DFT results

At the r2SCAN level, Ba₃NbO₆ [P1] shows a G of 29 GPa and an E-modulus of 78 GPa. According to r2SCAN, LiMgNi₂Ti₈N₁₂ [C2/m] has a G of 89 GPa and an E-modulus of 235 GPa. At the r2SCAN level, SrIn₂Bi [P4/mmm] shows a G of 16 GPa and an E-modulus of 42 GPa. According to r2SCAN, VBO₄ [I4₁/amd] has a G of 180 GPa and an E-modulus of 445 GPa. At the r2SCAN level, NbMoC [Fdd2] shows a G of 142 GPa and an E-modulus of 364 GPa. At the r2SCAN level, Mn₃Cu₃Ge₂ [P6̄m2] shows a G of 50 GPa and an E-modulus of 127 GPa. At the r2SCAN level, FeAl2Ge [P42/mnm] shows a G of 64 GPa and an E-modulus of 163 GPa. According to r2SCAN, Zr₃MnC [P4/nmm] has a G of 71 GPa and an E-modulus of 178 GPa. At the r2SCAN level, post-perovskite magnesium metagermanate shows a G of 76 GPa and an E-modulus of 201 GPa. At the r2SCAN level, NdCo3Ga2 [Cmmm] shows a G of 60 GPa and an E-modulus of 152 GPa. At the r2SCAN level, Cr₃BC [Pnma] (NM calculation) shows a G of 132 GPa and an E-modulus of 347 GPa. At the PBEsol level, Mo₇ReSi₁₆ [P4/mmm] shows a G of 185.2 GPa and an E-modulus of 435 GPa. At the r2SCAN+U level, Mn₂Fe₄O₃(PO₄)₃ [C2/c] shows a G of 54 GPa and an E-modulus of 144 GPa. At the r2SCAN level, FeB-type titanium monoboride shows a G of 202 GPa and an E-modulus of 462 GPa. Experiment gives TiB (Pnma) a Young's modulus of 371 GPa. According to r2SCAN+rVV10, Re(NH₃)₂O(OH)₂·2H₂O [C2/m] has a G of 16 GPa and an E-modulus of 43 GPa. According to r2SCAN, SrCoO₂ [Pca2₁] has a G of 33 GPa and an E-modulus of 89 GPa. At the r2SCAN level, Co₆RhPt [P6̄m2] shows a G of 80 GPa and an E-modulus of 215 GPa. According to r2SCAN, BaGeIrO₆ [P312] has a G of 43 GPa and an E-modulus of 114 GPa. At the r2SCAN level, Bi₂UO₆ (bismuth uranate) [Pca2₁] shows a G of 44 GPa and an E-modulus of 98 GPa. According to r2SCAN, cubic niobium nitride has a G of 131 GPa and an E-modulus of 347 GPa. In experiments on it, the shear modulus is 165 GPa (Voigt average of elastic constants measured by neutron scattering) and the Young's modulus is 360 GPa (cubic, 298 K). At the PBEsol level, TiNb₃S₆ [Cmc2₁] shows a G of 68 GPa and an E-modulus of 164 GPa. According to r2SCAN+rVV10, TaOI2Cl [C2/m] has a G of 16 GPa and an E-modulus of 41 GPa. At the r2SCAN+rVV10 level, Li₅InTe₄ [P4̄2m] shows a G of 15 GPa and an E-modulus of 38 GPa. According to r2SCAN, LiInTh2N4 [Cmmm] has a G of 73 GPa and an E-modulus of 189 GPa.